Computed values

When CuAuSe4 (P21/m) is measured, the optical gap is 0.52 eV (roughly, at room temperature, by diffuse reflectance). When CuAuSe4 (copper gold selenide) [P2_1/m, No. 11] is calculated with PBE, the computed energy gap is 0.0 eV.
When the Pd-Cu compound Pd3Cu [Fm-3m, No. 225] is calculated with PBE, the computed energy gap is 0.0 eV.
When CsTl2LaF6 (cesium thallium lanthanum fluoride) [P-3m1, No. 164] is calculated with DD-r²SCANH with spin-orbit coupling, the computed energy gap is 6.8 eV.
When Mn2FeCl6 [Pnnm] is calculated with HSE06+D3, the computed energy gap is 3.8 eV.
In the lab, SiO2 (phase not stated) shows a band gap of 9.0 eV (indirect). We ran r²SCAN0 on SiO2 [I4/mcm] and found that its computed energy gap is 8.2 eV.
When K3O(NO2) [I4cm, No. 108] is calculated with PBE, the computed energy gap is 0.2 eV.
We ran PBE on K3AuO (potassium auride oxide) [Pm-3m, No. 221] and found that its computed energy gap is 0.6 eV.
Experimentally, KYS2 (R-3m) has a band gap of 4.01 eV (doped, band edge in photoluminescence excitation). When KYS2 [P63/mmc] is calculated with r²SCAN+rVV10, the computed energy gap is 2.7 eV.
When TaI3Br2 [Pmmn] is calculated with HSE06, the computed energy gap is 2.8 eV.
When LuTaW2B8 [P6/mmm] is calculated with r2SCAN, the computed energy gap is 0.0 eV.
When K2PbO3 (potassium metaplumbate) [C2/m, No. 12] is calculated with HSE06, the computed energy gap is 2.5 eV.
We ran HSE06 on NaCrH4 (sodium chromium hydride) [P2_1, No. 4] and found that its computed energy gap is 3.8 eV.
When KHgO (potassium mercury oxide) [I4/mmm, No. 139] (start: r²SCAN) is calculated with GW (G0W0@r²SCAN), the computed energy gap is 2.8 eV.
Experimentally, ZnRh2O4 (Fd-3m) has a band gap of 2.2 eV (spinel, approximate value). When spinel zinc rhodate is calculated with PBE, the computed energy gap is 0.9 eV.
We ran r2SCAN on Zn2AlCr3O8 (zinc aluminum chromium oxide) [R-3m, No. 166] and found that its computed energy gap is 2.8 eV.
We ran HSE06 on KPtTe2 (potassium platinum telluride) [C2/m, No. 12] and found that its computed energy gap is 1.1 eV.